GaAl2B3N6 (space group P3m1), +1.5% shear strain between [11-20] and [1-100] by mBJ → hole mass (harmonic mean over directions) 0.812 m_e
Ca3NbCAs2 (space group P-6m2) by PW91 → density of states within about 0.2 eV of the Fermi level 0.600 states/eV per atom
Li2AgCl3 (space group Immm), +0.8% biaxial strain in the (100) plane by MACE-MPA-0+D3(BJ) (machine-learned potential) → volume 18.3 Å³/atom
ScFeGe (space group P-62m), +1.6% uniaxial strain along [0001] by DFT (LDA) → net moment 0.58 μB/atom
LiH (space group Fm-3m) by DFT-PBEsol → mean electronic relative permittivity 4.716, long-wavelength refractive index (mean over directions) 2.172, birefringence (extraordinary less ordinary index) 0.000; vs observed: electronic permittivity 3.61, refractive index 1.9847 (at 589.2 nm, 298 K, prism refraction)
MgNiO2 (space group Fd-3m) by PW91 → hole mass (harmonic mean over directions) 1.633 m_e, largest spin moment on one atom 1.546 μB
Fe2CoNi (space group P4/mmm), +1% biaxial strain in the (100) plane by DFT-PBEsol → net moment 1.94 μB/atom
Li2CdSiTe4 (space group I-4) by PET-OMAD-S (machine-learned potential) → lowest optical phonon at the zone centre (negative if imaginary) 38.98 cm⁻¹